Computed values

At the r2SCAN level, MgZr4Se8 (C2/m) shows a lattice constant a of 13.02 Å, a lattice constant b of 7.547 Å and a lattice constant c of 9.172 Å.
According to r²SCAN+rVV10, 2H-cadmium iodide (P-3m1) has a lattice constant a of 4.254 Å, a lattice constant c of 6.900 Å, a density of 5.625 g/cm³, a mean distance to the nearest neighbour of 3.000 Å and a mean spacing of the layers of 6.900 Å. In experiments on it, a = 4.24, c = 6.855 Å and the density is 5.67 g/cm³ (α (C6)).
At the r2SCAN level, a Sn atom occupying a Ge lattice site (Sn_{Ge}) (site 1 of 3) in ordered Si0.5Ge0.5 (P-6m2) (1 in 24) shows a lattice constant a of 3.920 Å, a lattice constant c of 19.42 Å, a mean distance from the doped site to its 4 nearest neighbours of 2.536 Å and a change in volume per atom of 1.055 %.
According to r2SCAN, an Ir atom occupying a Co lattice site (Ir_{Co}) (next to 4 Co, 4 Ru and 4 Ta) in Ta2Ru3Co3 (P-4m2) (1 in 12) has a lattice constant a of 3.772 Å, a lattice constant c of 7.480 Å, a mean distance from the doped site to its 12 nearest neighbours of 2.672 Å and a change in volume per atom of 1.037 %.
At the r2SCAN level, InGaBSb3 (Imm2) shows a lattice constant a of 4.177 Å, a lattice constant b of 4.186 Å, a lattice constant c of 18.47 Å, a density of 5.766 g/cm³, a mean distance to the nearest neighbour of 2.543 Å and a shortest distance between two atoms of 2.424 Å.
At the PBEsol level, a Ni atom occupying a Co lattice site (Ni_{Co}) in NpCo2 (Fd-3m) (1 in 16) shows a lattice constant a of 6.810 Å, a mean distance from the doped site to its 6 nearest neighbours of 2.395 Å and a change in volume per atom of 0.443 %.
At the PBEsol level, a Pt atom occupying a Fe lattice site (Pt_{Fe}) (next to 4 Fe and 4 Si) in D03 triiron silicide (1 in 24) shows a lattice constant a of 5.564 Å, a mean distance from the doped site to its 8 nearest neighbours of 2.499 Å and a change in volume per atom of 1.958 %.
According to PBEsol, Y2BiO2 (I4/mmm) has a lattice constant a of 3.835 Å and a lattice constant c of 13.34 Å. When it is measured, a = 3.873 Å (powder).
At the r2SCAN level, Ti8Nb (I4/mmm) shows a lattice constant a of 8.771 Å, a lattice constant c of 4.076 Å, a density of 5.040 g/cm³, a mean distance to the nearest neighbour of 2.876 Å and a shortest distance between two atoms of 2.863 Å.
At the r2SCAN level, a Pt atom occupying a Pd lattice site (Pt_{Pd}) in BaPd2Al9 (P6/mmm) (1 in 4) shows a lattice constant a of 8.144 Å, a lattice constant c of 4.072 Å, a mean distance from the doped site to its 3 nearest neighbours of 2.365 Å and a change in volume per atom of 0.184 %.
At the r2SCAN level, ordered Cs0.5Rb0.5CdSb (P-3m1) shows a lattice constant a of 4.861 Å and a lattice constant c of 11.48 Å.
According to PBEsol, a Si atom occupying a Sn lattice site (Si_{Sn}) (site 1 of 3) in MgMn6Sn6 (P6/mmm) (5.56% Si) has a lattice constant a of 5.351 Å, a lattice constant c of 8.702 Å, a mean distance from the doped site to its 6 nearest neighbours of 2.536 Å and a change in volume per atom of -1.458 %.
According to PBEsol, ScZrAuZn (P4mm) has a lattice constant a of 3.326 Å and a lattice constant c of 6.660 Å.
According to r²SCAN+D3(BJ), a Rh atom occupying an In lattice site (Rh_{In}) (site 2 of 2) in epsilon-indium monoselenide (1 in 16) has a lattice constant a of 4.022 Å, a lattice constant c of 16.58 Å, a mean distance from the doped site to its 4 nearest neighbours of 2.442 Å and a change in volume per atom of -1.784 %.
At the HSE06 level, an As atom occupying a Bi lattice site (As_{Bi}) in Bi2Se3O10 (C2/c) (1 in 4) shows a lattice constant a of 16.58 Å, a lattice constant b of 7.643 Å, a lattice constant c of 8.187 Å and a change in volume per atom of 0.806 %.
At the r2SCAN level, Pd2CuSn (Pmmm) shows a lattice constant a of 3.959 Å, a lattice constant b of 7.860 Å and a lattice constant c of 7.918 Å. Measurements on it find a = 3.94 Å (X-ray powder diffraction, on the paper's own axes).